Computed values

formula	space group	case	functional	remark	result	measured
cubic PdFe	Pm-3m, no. 221	-	PBE	not the ground state	calculated band gap 0.00 eV	-
Cs2SrV4O12	P4/mmm	+3% uniaxial strain along [001]	MACE-MPA-0+D3(BJ) (machine-learned potential)	-	volume 19.5 Å³/atom	unstrained Cs2SrV4O12 (P4/mmm): volume = 18.41 Å³/atom (diffraction)
full-Heusler TiCo$_{2}$Sn	-	at 3 gigapascals	PBE	-	volume 13.9 Å³/atom	TiCo2Sn (Fm-3m) at ambient pressure: volume = 14.02 Å³/atom (diffraction)
cubic Li$_{3}$Cd	Fm-3m, no. 225	-	PBEsol	-	lattice constant a 6.562 Å; density 3.131 g/cm³; mean distance to the nearest neighbour 2.842 Å	-